Computed values

InGa$_{2}$Al$_{3}$N$_{6}$ (space group P1), silicon substituting for gallium (site 2 of 2), substituted fraction x = 1/4
functional: revPBE
calculated maximum gap around the Fermi energy: 1.733 eV
calculated energy of the lowest unoccupied state relative to the highest occupied state: 0.000 eV

LiAgReI$_{6}$ (space group R3), atomically thin sheet, thickness 1 layer
functional: MACE-MPA-0 (machine-learned potential)
remark: doubtful: it includes the strain energy of another functional's geometry
formation energy per atom: -0.45 eV per atom

B1 MgSe, (001) facet, film thickness 16.3 Å
functional: MACE-MPA-0+D3(BJ) (machine-learned potential)
surface formation energy: 0.58 J/m^2

WMoSO$_{3}$, atomically thin sheet
functional: revPBE
enthalpy of mixing from the two-dimensional end members WMoO$_{4}$ and WMoS$_{4}$ of the same structure type: 34.88 meV/atom

MnMoO$_{4}$ (space group P2/c), (001) facet, film thickness 4.7 Å
functional: DFT-r2SCAN
remark: not the ground state; doubtful: it includes the strain energy of another functional's geometry
surface formation energy: 0.70 J/m^2

Ti$_{3}$N$_{2}$O$_{3}$ (space group Cmcm), neutral lithium at an interstitial site, 48-atom host supercell
functional: DFT-PBEsol
displacement d$_{max}$ of the most displaced host atom: 0.155 Å

AlB$_{2}$P$_{3}$ (space group P3m1), (11$\bar{2}$0) facet, film thickness 8.5 Å
functional: DFT-PBEsol
conduction band minimum below the vacuum level: 4.78 eV

chalcopyrite ZnGeP$_{2}$
functional: MACE-MPA-0 (machine-learned potential)
volume: 20.6 Å³ per atom
measured: volume = 20.05 Å³/atom (diffraction)

CdCl$_{2}$ (space group R$\bar{3}$m)
functional: PBEsol+D3
formation energy per atom: -1.25 eV per atom
measured: formation enthalpy = -391.5 kJ/mol (C19, 298.15 K)

CdHgZnTe$_{3}$ (space group Imm2)
functional: DFT-PBE
calculated E$_{g}$^dir: 0.322 eV

low cristobalite (SiO$_{2}$)
functional: DFT-PBE
average electron effective mass: 0.54 mₑ
measured: SiO2 (amorphous): electron mass = 0.5 m_e (film, tunnelling effective mass, thermally grown thin oxide, Fowler-Nordheim tunnelling)

Nb$_{2}$CSn MAX phase (space group P6$_{3}$/mmc), neutral niobium-on-tin antisite, 32-atom host supercell
functional: r²SCAN+rVV10
average DOS within approximately ±0.4 eV of the Fermi level: 0.468 states/eV per atom